## gamma-Mg₂GeO₄, temperature: 300
Boltzmann equation in r2SCAN results
isotropic average of the lattice thermal conductivity tensor at 300 K (Boltzmann transport, r2SCAN meta-GGA): 34.37 W/(m·K)
minimum over directions of the r2SCAN lattice thermal conductivity (LTC) at 300 K: 34.4 W/(m·K)
ratio of maximum to minimum directional lattice thermal conductivity at 300 K from the Boltzmann transport equation with the r2SCAN functional: 1.00
mean relative spectral width of the phonon modes at 300 K from Boltzmann transport theory at the r²SCAN level: 0.76 %
wave-like tunneling fraction of the lattice thermal conductivity at 300 K from the Boltzmann transport equation with r2SCAN: 1.98 %

## La3AlTe6 (space group Cmc21), temperature: 300
Boltzmann equation in r2SCAN results
isotropic average of the lattice thermal conductivity tensor at 300 K (Boltzmann transport, r2SCAN meta-GGA): 1.40 W/(m·K)
lowest directional κL at 300 K (r2SCAN, phonon BTE): 1.22 W/(m·K)
ratio of maximum to minimum directional lattice thermal conductivity at 300 K from the Boltzmann transport equation with the r2SCAN functional: 1.22
mean relative spectral width of the phonon modes at 300 K from Boltzmann transport theory at the r²SCAN level: 1.30 %
wave-like tunneling fraction of the lattice thermal conductivity at 300 K from the Boltzmann transport equation with r2SCAN: 8.44 %

## In₃TlS₃ (space group Pnnm), temperature: 300
Boltzmann equation in r2SCAN results
isotropic average of the lattice thermal conductivity tensor at 300 K (Boltzmann transport, r2SCAN meta-GGA): 1.01 W/(m·K)
lowest directional κL at 300 K (r2SCAN, phonon BTE): 0.55 W/(m·K)
ratio of maximum to minimum directional lattice thermal conductivity at 300 K from the Boltzmann transport equation with the r2SCAN functional: 3.03
mean relative spectral width of the phonon modes at 300 K from Boltzmann transport theory at the r²SCAN level: 2.62 %
wave-like tunneling fraction of the lattice thermal conductivity at 300 K from the Boltzmann transport equation with r2SCAN: 11.24 %

## V₂AgLiTe₃ (space group P6₃mc), temperature: 300
Boltzmann equation in r2SCAN results
remark: without scattering by spins
isotropic average of the lattice thermal conductivity tensor at 300 K (Boltzmann transport, r2SCAN meta-GGA): 1.39 W/(m·K)
lowest directional κL at 300 K (r2SCAN, phonon BTE): 1.37 W/(m·K)
ratio of maximum to minimum directional lattice thermal conductivity at 300 K from the Boltzmann transport equation with the r2SCAN functional: 1.02

## 2H-SiC (space group P6₃mc), temperature: 300, grain: 20
Boltzmann equation in r2SCAN+rVV10 results
isotropic average of the lattice thermal conductivity tensor at 300 K (Boltzmann transport, r2SCAN meta-GGA): 486.85 W/(m·K)
lowest directional κL at 300 K (r2SCAN, phonon BTE): 439.67 W/(m·K)
ratio of maximum to minimum directional lattice thermal conductivity at 300 K from the Boltzmann transport equation with the r2SCAN functional: 1.16
mean relative spectral width of the phonon modes at 300 K from Boltzmann transport theory at the r²SCAN level: 0.10 %
wave-like tunneling fraction of the lattice thermal conductivity at 300 K from the Boltzmann transport equation with r2SCAN: 0.00 %
mean phonon thermal conductivity κph at 300 K and 20 nm grain size calculated using r2SCAN with van der Waals corrections: 34.6 W/(m·K)
lab value: SiC (hexagonal (listed as wurtzite), P63mc): thermal conductivity 4.9 W/(cm K)

## ZnAg₂SiTe₄ (space group I-42m), temperature: 300
Boltzmann equation in r2SCAN+rVV10 results
isotropic average of the lattice thermal conductivity tensor at 300 K (Boltzmann transport, r2SCAN meta-GGA): 1.23 W/(m·K)
lowest directional κL at 300 K (r2SCAN, phonon BTE): 0.92 W/(m·K)
ratio of maximum to minimum directional lattice thermal conductivity at 300 K from the Boltzmann transport equation with the r2SCAN functional: 1.51
mean relative spectral width of the phonon modes at 300 K from Boltzmann transport theory at the r²SCAN level: 4.05 %
wave-like tunneling fraction of the lattice thermal conductivity at 300 K from the Boltzmann transport equation with r2SCAN: 8.69 %

## BiSnAl₃KSb₃ (space group P3m1), temperature: 300
Boltzmann equation in r2SCAN results
isotropic average of the lattice thermal conductivity tensor at 300 K (Boltzmann transport, r2SCAN meta-GGA): 4.92 W/(m·K)
minimum over directions of the r2SCAN lattice thermal conductivity (LTC) at 300 K: 1.08 W/(m·K)
lattice thermal conductivity anisotropy κ_max/κ_min at 300 K (r2SCAN): 6.3
average frequency-normalised phonon broadening at 300 K at the r2SCAN level: 0.6 %
wave-like tunneling fraction of the lattice thermal conductivity at 300 K from the Boltzmann transport equation with r2SCAN: 0.87 %

## Sc₂CdO₄ (space group Fd-3m), temperature: 300
Boltzmann equation in r2SCAN results
isotropic average of the lattice thermal conductivity tensor at 300 K (Boltzmann transport, r2SCAN meta-GGA): 13.56 W/(m·K)
minimum over directions of the r2SCAN lattice thermal conductivity (LTC) at 300 K: 13.6 W/(m·K)
ratio of maximum to minimum directional lattice thermal conductivity at 300 K from the Boltzmann transport equation with the r2SCAN functional: 1.00
mean relative spectral width of the phonon modes at 300 K from Boltzmann transport theory at the r²SCAN level: 1.52 %
wave-like tunneling fraction of the lattice thermal conductivity at 300 K from the Boltzmann transport equation with r2SCAN: 5.14 %

## rhombohedral MoS₂, temperature: 300
Boltzmann equation in r2SCAN+D4 results
isotropic average of the lattice thermal conductivity tensor at 300 K (Boltzmann transport, r2SCAN meta-GGA): 68.54 W/(m·K)
minimum over directions of the lattice thermal conductivity (LTC) at 300 K using r²SCAN with a dispersion correction: 2.67 W/(m·K)
ratio of maximum to minimum directional lattice thermal conductivity at 300 K from the Boltzmann transport equation with the r2SCAN functional: 37.96
mean relative phonon linewidth at 300 K (dispersion-corrected r2SCAN): 0.2 %
wave-like tunneling fraction of the lattice thermal conductivity at 300 K from the Boltzmann transport equation with r2SCAN: 0.04 %
lab value: MoS2 (P63/mmc): thermal conductivity 50 W/(m K) (multilayer, approximate)

## Ag₃LiSi₂O₆ (space group Pca2₁), temperature: 300
Boltzmann equation in r2SCAN+rVV10 results
isotropic average of the lattice thermal conductivity tensor at 300 K (Boltzmann transport, r2SCAN meta-GGA): 1.16 W/(m·K)
lowest directional κL at 300 K (r2SCAN, phonon BTE): 0.96 W/(m·K)
ratio of maximum to minimum directional lattice thermal conductivity at 300 K from the Boltzmann transport equation with the r2SCAN functional: 1.53
mean relative phonon linewidth at 300 K (dispersion-corrected r2SCAN): 5.2 %
relative coherence contribution to the lattice thermal conductivity at 300 K (dispersion-corrected r2SCAN): 49 %

## HgCd2ZnSe4 (space group Pmn21), temperature: 300
Boltzmann equation in r2SCAN+rVV10 results
isotropic average of the lattice thermal conductivity tensor at 300 K (Boltzmann transport, r2SCAN meta-GGA): 1.19 W/(m·K)
lowest directional κL at 300 K (r2SCAN, phonon BTE): 1.06 W/(m·K)
ratio of maximum to minimum directional lattice thermal conductivity at 300 K from the Boltzmann transport equation with the r2SCAN functional: 1.22
mean relative phonon linewidth at 300 K (dispersion-corrected r2SCAN): 3.9 %
wave-like tunneling fraction of the lattice thermal conductivity at 300 K from the Boltzmann transport equation with r2SCAN: 10.04 %

## AuZnAgSiTe₄ (space group I-4), temperature: 300
Boltzmann equation in r2SCAN+rVV10 results
isotropic average of the lattice thermal conductivity tensor at 300 K (Boltzmann transport, r2SCAN meta-GGA): 0.42 W/(m·K)
lowest directional κL at 300 K (r2SCAN, phonon BTE): 0.35 W/(m·K)
ratio of maximum to minimum directional lattice thermal conductivity at 300 K from the Boltzmann transport equation with the r2SCAN functional: 1.28
mean relative spectral width of the phonon modes at 300 K from Boltzmann transport theory at the r²SCAN level: 7.28 %
wave-like tunneling fraction of the lattice thermal conductivity at 300 K from the Boltzmann transport equation with r2SCAN: 27.78 %

## MoB₂S₄ (space group P-3m1), temperature: 300
Boltzmann equation in r2SCAN+rVV10 results
isotropic average of the lattice thermal conductivity tensor at 300 K (Boltzmann transport, r2SCAN meta-GGA): 90.11 W/(m·K)
mean relative phonon linewidth at 300 K (dispersion-corrected r2SCAN): 0.2 %
wave-like tunneling fraction of the lattice thermal conductivity at 300 K from the Boltzmann transport equation with r2SCAN: 0.00 %

## HfSnO4 (space group P2/c), temperature: 300
Boltzmann equation in r2SCAN results
isotropic average of the lattice thermal conductivity tensor at 300 K (Boltzmann transport, r2SCAN meta-GGA): 15.80 W/(m·K)
minimum over directions of the r2SCAN lattice thermal conductivity (LTC) at 300 K: 12.3 W/(m·K)
ratio of maximum to minimum directional lattice thermal conductivity at 300 K from the Boltzmann transport equation with the r2SCAN functional: 1.50
mean relative spectral width of the phonon modes at 300 K from Boltzmann transport theory at the r²SCAN level: 1.09 %
wave-like tunneling fraction of the lattice thermal conductivity at 300 K from the Boltzmann transport equation with r2SCAN: 1.94 %

## 2H-AlCuO₂ (space group P6₃/mmc), temperature: 300, grain: 1000
Boltzmann equation in r2SCAN results
isotropic average of the lattice thermal conductivity tensor at 300 K (Boltzmann transport, r2SCAN meta-GGA): 63.65 W/(m·K)
lowest directional κL at 300 K (r2SCAN, phonon BTE): 55.61 W/(m·K)
ratio of maximum to minimum directional lattice thermal conductivity at 300 K from the Boltzmann transport equation with the r2SCAN functional: 1.43
mean relative spectral width of the phonon modes at 300 K from Boltzmann transport theory at the r²SCAN level: 1.39 %
wave-like tunneling fraction of the lattice thermal conductivity at 300 K from the Boltzmann transport equation with r2SCAN: 0.35 %
isotropically averaged lattice contribution to the thermal conductivity at 300 K for a crystallite size of 1000 nm (Boltzmann equation, r2SCAN functional): 49.92 W/(m·K)
lab value: AlCuO2 (delafossite, R-3m): thermal conductivity 3.5 W/(m K) (298 K)

## Al₃SbTe₃ (space group Pmm2), temperature: 300
Boltzmann equation in r2SCAN+rVV10 results
isotropic average of the lattice thermal conductivity tensor at 300 K (Boltzmann transport, r2SCAN meta-GGA): 6.93 W/(m·K)
minimum over directions of the lattice thermal conductivity (LTC) at 300 K using r²SCAN with a dispersion correction: 4.70 W/(m·K)
maximum-to-minimum directional phonon thermal conductivity ratio at 300 K from vdW-corrected r²SCAN: 2.3
mean relative phonon linewidth at 300 K (dispersion-corrected r2SCAN): 0.6 %
wave-like tunneling fraction of the lattice thermal conductivity at 300 K from the Boltzmann transport equation with r2SCAN: 1.00 %

## rhombohedral ScCuO₂, temperature: 300
Boltzmann equation in r2SCAN results
isotropic average of the lattice thermal conductivity tensor at 300 K (Boltzmann transport, r2SCAN meta-GGA): 22.29 W/(m·K)
minimum over directions of the r2SCAN lattice thermal conductivity (LTC) at 300 K: 18.9 W/(m·K)
ratio of maximum to minimum directional lattice thermal conductivity at 300 K from the Boltzmann transport equation with the r2SCAN functional: 1.54
mean relative spectral width of the phonon modes at 300 K from Boltzmann transport theory at the r²SCAN level: 1.62 %
wave-like tunneling fraction of the lattice thermal conductivity at 300 K from the Boltzmann transport equation with r2SCAN: 0.68 %

## TaCu₂AgTe₄ (space group P-42m), temperature: 300
Boltzmann equation in r2SCAN results
isotropic average of the lattice thermal conductivity tensor at 300 K (Boltzmann transport, r2SCAN meta-GGA): 3.40 W/(m·K)
lowest directional κL at 300 K (r2SCAN, phonon BTE): 2.48 W/(m·K)
ratio of maximum to minimum directional lattice thermal conductivity at 300 K from the Boltzmann transport equation with the r2SCAN functional: 1.55
mean relative spectral width of the phonon modes at 300 K from Boltzmann transport theory at the r²SCAN level: 1.56 %
wave-like tunneling fraction of the lattice thermal conductivity at 300 K from the Boltzmann transport equation with r2SCAN: 1.28 %

## GaZnON (space group P3m1), temperature: 300, grain: 20
Boltzmann equation in r2SCAN results
isotropic average of the lattice thermal conductivity tensor at 300 K (Boltzmann transport, r2SCAN meta-GGA): 69.54 W/(m·K)
lowest directional κL at 300 K (r2SCAN, phonon BTE): 61.97 W/(m·K)
ratio of maximum to minimum directional lattice thermal conductivity at 300 K from the Boltzmann transport equation with the r2SCAN functional: 1.18
mean relative spectral width of the phonon modes at 300 K from Boltzmann transport theory at the r²SCAN level: 0.74 %
wave-like tunneling fraction of the lattice thermal conductivity at 300 K from the Boltzmann transport equation with r2SCAN: 0.09 %
r2SCAN orientationally averaged lattice thermal conductivity κ_lat for 20 nm grains at 300 K: 10.9 W/(m·K)

## Pt₄Y₄O₁₃ (space group Imm2), temperature: 300, grain: 50
Boltzmann equation in r2SCAN results
isotropic average of the lattice thermal conductivity tensor at 300 K (Boltzmann transport, r2SCAN meta-GGA): 12.89 W/(m·K)
lowest directional κL at 300 K (r2SCAN, phonon BTE): 12.52 W/(m·K)
ratio of maximum to minimum directional lattice thermal conductivity at 300 K from the Boltzmann transport equation with the r2SCAN functional: 1.06
mean relative spectral width of the phonon modes at 300 K from Boltzmann transport theory at the r²SCAN level: 1.44 %
wave-like tunneling fraction of the lattice thermal conductivity at 300 K from the Boltzmann transport equation with r2SCAN: 2.80 %
r2SCAN orientationally averaged lattice thermal conductivity κ_lat for 50 nm grains at 300 K: 4.2 W/(m·K)

## ZnSi2Se (space group R3m), temperature: 300, grain: 20
Boltzmann equation in r2SCAN results
isotropic average of the lattice thermal conductivity tensor at 300 K (Boltzmann transport, r2SCAN meta-GGA): 22.59 W/(m·K)
lowest directional κL at 300 K (r2SCAN, phonon BTE): 17.83 W/(m·K)
ratio of maximum to minimum directional lattice thermal conductivity at 300 K from the Boltzmann transport equation with the r2SCAN functional: 1.40
mean relative spectral width of the phonon modes at 300 K from Boltzmann transport theory at the r²SCAN level: 0.68 %
wave-like tunneling fraction of the lattice thermal conductivity at 300 K from the Boltzmann transport equation with r2SCAN: 0.29 %
r2SCAN orientationally averaged lattice thermal conductivity κ_lat for 20 nm grains at 300 K: 5.9 W/(m·K)

## Sn₅TeS₄ (space group Cmc2₁), temperature: 300
Boltzmann equation in r2SCAN+rVV10 results
isotropic average of the lattice thermal conductivity tensor at 300 K (Boltzmann transport, r2SCAN meta-GGA): 1.32 W/(m·K)
lowest directional κL at 300 K (r2SCAN, phonon BTE): 0.78 W/(m·K)
ratio of maximum to minimum directional lattice thermal conductivity at 300 K from the Boltzmann transport equation with the r2SCAN functional: 2.44
mean relative spectral width of the phonon modes at 300 K from Boltzmann transport theory at the r²SCAN level: 2.35 %
wave-like tunneling fraction of the lattice thermal conductivity at 300 K from the Boltzmann transport equation with r2SCAN: 14.31 %

## SnPbS₂ (space group P2₁/c), temperature: 300
Boltzmann equation in r2SCAN+rVV10 results
isotropic average of the lattice thermal conductivity tensor at 300 K (Boltzmann transport, r2SCAN meta-GGA): 1.30 W/(m·K)
lowest directional κL at 300 K (r2SCAN, phonon BTE): 0.82 W/(m·K)
ratio of maximum to minimum directional lattice thermal conductivity at 300 K from the Boltzmann transport equation with the r2SCAN functional: 2.12
mean relative spectral width of the phonon modes at 300 K from Boltzmann transport theory at the r²SCAN level: 3.63 %
wave-like tunneling fraction of the lattice thermal conductivity at 300 K from the Boltzmann transport equation with r2SCAN: 11.91 %
lab value: SnPbS2 (alloy, Pnma): thermal conductivity 0.4 W/(m K) (95% dense, 295 K, laser flash)

## Te₅S (space group C2), temperature: 300
Boltzmann equation in r2SCAN+rVV10 results
isotropic average of the lattice thermal conductivity tensor at 300 K (Boltzmann transport, r2SCAN meta-GGA): 1.33 W/(m·K)
lowest directional κL at 300 K (r2SCAN, phonon BTE): 0.83 W/(m·K)
ratio of maximum to minimum directional lattice thermal conductivity at 300 K from the Boltzmann transport equation with the r2SCAN functional: 2.26
mean relative spectral width of the phonon modes at 300 K from Boltzmann transport theory at the r²SCAN level: 2.35 %
wave-like tunneling fraction of the lattice thermal conductivity at 300 K from the Boltzmann transport equation with r2SCAN: 4.69 %